Crystal, Space group, Case, Method, Result, experimental value
NaSn₂As₂, R3̄m, +1.2% uniaxial strain along [1-100], PBEsol, c lattice constant 27.44 Å; density 5.346 g/cc; mean nearest-neighbour (NN) spacing 2.761 Å; shortest center-to-vertex distance in the Na coordination polyhedron 3.072 Å; first-shell Na bond distance (max.) 3.087 Å; average lateral strain -0.368 %, "unstrained NaSn2As2 (trigonal layered, SnAs bilayers, R-3m): a = 4.004, c = 27.594 Å (hexagonal setting, powder XRD)"
Sr₂HfRuO₆, P4/mmm, -2.4% biaxial strain in the (100) plane, PBE, c lattice constant 3.959 Å; density 7.082 g/cc; mean nearest-neighbour (NN) spacing 2.147 Å; shortest center-to-vertex distance in the Sr coordination polyhedron 2.792 Å; first-shell Sr bond distance (max.) 2.920 Å; ε_⊥ (normal to the (100) plane) 2.070 %, -
stishovite (SiO₂), P4₂/mnm, -3% uniaxial strain along [100], PBEsol, c lattice constant 2.695 Å; density 4.287 g/cc; mean nearest-neighbour (NN) spacing 1.769 Å; shortest center-to-vertex distance in the O coordination polyhedron 1.769 Å; first-shell O bond distance (max.) 1.796 Å; average lateral strain 0.832 %, "unstrained SiO2 (stishovite, P42/mnm): a = 4.18, c = 2.66 Å (298 K), density = 4.3 g/cm³"
Mn4AuZn3, P4/mmm, -1% uniaxial strain along [100], PBE, c lattice constant 12.21 Å; density 8.764 g/cc; mean nearest-neighbour (NN) spacing 2.645 Å; shortest center-to-vertex distance in the Mn coordination polyhedron 2.617 Å; first-shell Mn bond distance (max.) 3.373 Å; average lateral strain 0.475 %, -